## V3Te2Se2 [C2/m], spins alternating (010) planes
DFT (PBEsol) results
mean atomic volume: 19.1 Å3/atom

## Rb2SCl4Br2 [I4/mmm]
PET-OMat-S (machine-learned potential) results
mean atomic volume: 31.2 Å3/atom

## Hf3B2N [P-3m1], -1.2% uniaxial strain along [0001]
PET-OMat-S (machine-learned potential) results
mean atomic volume: 13.2 Å3/atom

## VN [I41md]
GAM results
mean atomic volume: 8.6 Å3/atom
observed: VN (Fm-3m): volume 8.77 Å³/atom (diffraction)

## ruthenium iodide RuI3 [P6_3/mcm]
r²SCAN+D3(BJ) results
mean atomic volume: 32.6 Å3/atom

## Mg3VNi4 [R-3m]
DFT (PBEsol) results
mean atomic volume: 13.1 Å3/atom

## SnHgZn2Te2Se2 [P1]
r2SCAN meta-GGA results
mean atomic volume: 29.3 Å3/atom

## intermetallic MnCo4Ni [P2/m]
SevenNet-0 (machine-learned potential) results
mean atomic volume: 11.0 Å3/atom

## intermetallic Y2TaCo2 [Immm]
SOGGA results
mean atomic volume: 18.5 Å3/atom

## Ag4B4TeSSe6 [P1]
DFT (PBEsol) results
mean atomic volume: 18.6 Å3/atom

## intermetallic PtAg3 [P6_3/mmc], started as Cmcm
SOGGA results
mean atomic volume: 17.5 Å3/atom

## Ca2AuO2Cl [R-3m], +1% biaxial strain in the (0001) plane
DFT-LDA results
mean atomic volume: 17.9 Å3/atom